Calculated properties

NbTe3 [P21/m]; PBEsol+DMFT; calculated E_g: 0.00 eV
wurtzite CdSe [P63mc], (10-10) surface, 3.7 Å film; HSE06@PBE; calculated E_g: 2.53 eV; vs experiment: bulk CdSe (P63mc): band gap = 1.74 eV (300 K)
mercury bismuth arsenide (HgBiAs) [P3m1, trigonal], (11-20) face, d_slab = 6.1 Å; HSE06; calculated E_g: 0.83 eV
tantalum platinum selenide (TaPtSe5) [Cmcm, orthorhombic]; HSE06+D3(BJ); calculated E_g: 0.00 eV
scandium aluminum telluride (ScAlTe3) [R-3, rhombohedral]; r²SCAN; calculated E_g: 0.56 eV
MnP-type RhSb(001) surface, d_slab = 6.3 Å; HSEsol; calculated E_g: 0.00 eV
Pb4Cd2O4Br3Cl [P1, triclinic]; B3PW91; calculated E_g: 3.55 eV
BaSr3SeTe3 [Amm2, orthorhombic]; HSE06; calculated E_g: 2.46 eV
CaBi [P63/mmc], (10-10) surface, 16.8 Å film; PBEsol; calculated E_g: 0.00 eV
HfSnSe2Te2 [C2/m], (100) surface, 18.6 Å film; HSE06; calculated E_g: 0.00 eV
CuAsSe2(100) surface [Pna2_1, orthorhombic], d_slab = 7.6 Å; HSE06; calculated E_g: 1.08 eV
ordered Mg1.5Zn4.5Al(001) surface [Immm, orthorhombic], d_slab = 11.7 Å; r²SCAN; calculated E_g: 0.00 eV
RuCo2CuAl4 intermetallic [I4/mmm, tetragonal], (100) face, d_slab = 3.9 Å; HSE06; calculated E_g: 0.00 eV
Nd2CN2O2 [P-3m1]; HSE06; calculated E_g: 4.56 eV
Sc4GeO8(100) surface [C2/m, monoclinic], d_slab = 5.0 Å; PBEsol; calculated E_g: 2.91 eV
hafnium cobalt germanide (HfCoGe) [Pnma, orthorhombic], (100) face, d_slab = 9.6 Å; HSE06; calculated E_g: 0.00 eV
Sr2HfTe4 [Pbam], (010) surface, 13.1 Å film; N12-SX; calculated E_g: 1.45 eV
hexagonal magnesium diboride(10-11) surface, d_slab = 12.7 Å; r²SCAN; calculated E_g: 0.00 eV; vs experiment: bulk MgB2 (P6/mmm): band gap = 0 eV (a metal, no gap)
Mg3IrAu2 intermetallic [P4/mmm, tetragonal], (110) face, d_slab = 13.4 Å; HSE06; calculated E_g: 0.00 eV
LiNbOsSn intermetallic [F-43m, cubic], (110) face, d_slab = 8.9 Å; vdW-DF3-opt1; calculated E_g: 0.00 eV
YHBrI [P6_3mc, hexagonal], two-dimensional (2D) nanosheet, 3-layer; HSE06+D3; calculated E_g: 3.97 eV
lambda-manganese(IV) oxide; HSE06 (remark: not the ground state); calculated E_g: 3.11 eV; vs experiment: MnO2 (β): band gap = 0.26 eV (thermal gap from intrinsic conduction, intrinsic conductivity vs temperature)
TaNb8 intermetallic [I4/mmm, tetragonal], (100) face, d_slab = 9.8 Å; HSE06; calculated E_g: 0.00 eV
MoSi2-type Au2Al(100) surface [I4/mmm, tetragonal], d_slab = 10.0 Å; HSE06; calculated E_g: 0.00 eV; vs experiment: bulk Au2Al (phase not stated): band gap = 0 eV (metallic, no gap)
CrAl intermetallic [Imma, orthorhombic], (110) face, d_slab = 8.6 Å; LDA (remark: doubtful); calculated E_g: 0.00 eV
IrRhZn4Si2, (11-20) film, about 8 Å thick, with Pt for the outermost Ir; HISS; calculated E_g: 0.00 eV
ZrSeHI [R3m, rhombohedral], two-dimensional (2D) nanosheet, 2-layer; HSE06+D3(BJ); calculated E_g: 0.98 eV
black orthorhombic caesium lead iodide; HSE06; calculated E_g: 3.25 eV
barium cobalt sodium nitride (Ba2CoNaN) [P4/mmm, tetragonal]; r2SCAN-L; calculated E_g: 0.00 eV
HfTi2Cu3Ga3 intermetallic [Amm2, orthorhombic]; HSE06; calculated E_g: 0.00 eV
rubidium telluride (Rb2Te5) [C2/m, monoclinic]; GW (G0W0 from r2SCAN); calculated E_g: 1.22 eV
UAsS(001) surface [P4/nmm, tetragonal], d_slab = 7.9 Å; PBEsol; calculated E_g: 0.00 eV; vs experiment: bulk UAsS (P4/nmm): band gap = 0 eV (a metal, no gap)